Calculated properties

compound, symmetry, case, method, remark, calculated band gap [eV], measured
α-BaZn2As2, -, -, an optimally tuned hybrid with spin-orbit coupling, -, 0.70, "BaZn2As2 (tetragonal ThCr2Si2-type (beta), I4/mmm): band gap 0.23 eV (ceramic, four-probe dc conductivity)"
Sr16HfGe7O32, P1, no spin, r2SCANh, -, 5.24, -
wurtz-stannite Ag2HgGeS4, "Pmn2_1, #31", -, HSE06, -, 1.32, -
chalcopyrite silver aluminum selenide, -, start: r²SCAN, GW (G0W0@r2SCAN), -, 2.61, band gap 2.55 eV
Ac6IrO12, R-3, -, HSE06, -, 2.12, -
Cu1 S2 Sm1, "P2_1/c, #14", -, DD-r2SCANH, 4f levels left out, 2.14, -
TiGeO4, Cmmm, -, G0W0 with spin-orbit coupling, -, 3.19, -
copper metavanadate (CuV2O6), "P-1, #2", -, r2SCANh, -, 2.77, -